ilmenite-type lithium niobate (at 12 GPa) was studied in PBEsol, where its mean atomic volume equals 9.9 Å³ per atom. In the lab, LiNbO3 (R-3) at ambient pressure shows a volume of 11.26 Å³/atom (diffraction). Within revPBE, orthorhombic BaCaTi2O6 (#38) is found to have a mean atomic volume of 13.6 Å³ per atom. Within EAM (force field), trigonal TiTaAl2 (#156) (+2.4% (0001) biaxial strain) (remark: doubtful: it relaxed to a cell whose proportions differ from the given one's by over 8%) is found to have a mean atomic volume of 18.2 Å³ per atom. trigonal In3AlGa2N6 (#157) was studied in GFN1-xTB (tight binding), where its mean atomic volume equals 14.9 Å³ per atom. hexagonal Ni3Pd (#187) was studied in PBE, where its magnetization M equals 0.59 Bohr magnetons per atom. In experiments on Ni0.75Pd0.25 (alloy, Fm-3m), the saturation moment per atom is 0.59 μB. 2H-aluminum phosphide (at 1 GPa) was studied in HSE06@PBE, where its theoretical electronic band gap equals 2.67 eV. In the lab, AlP (zincblende, F-43m) at ambient pressure shows a band gap of 2.43 eV (300 K, indirect). A free-standing 2D crystal of ZrPtSe4 was studied in HSE06, where its theoretical Eg^dir equals 1.304 eV. Within LDA, rhombohedral boron subphosphide (#166) (remark: without LO-TO splitting) is found to have a highest Γ-point phonon frequency of 1069 cm^-1.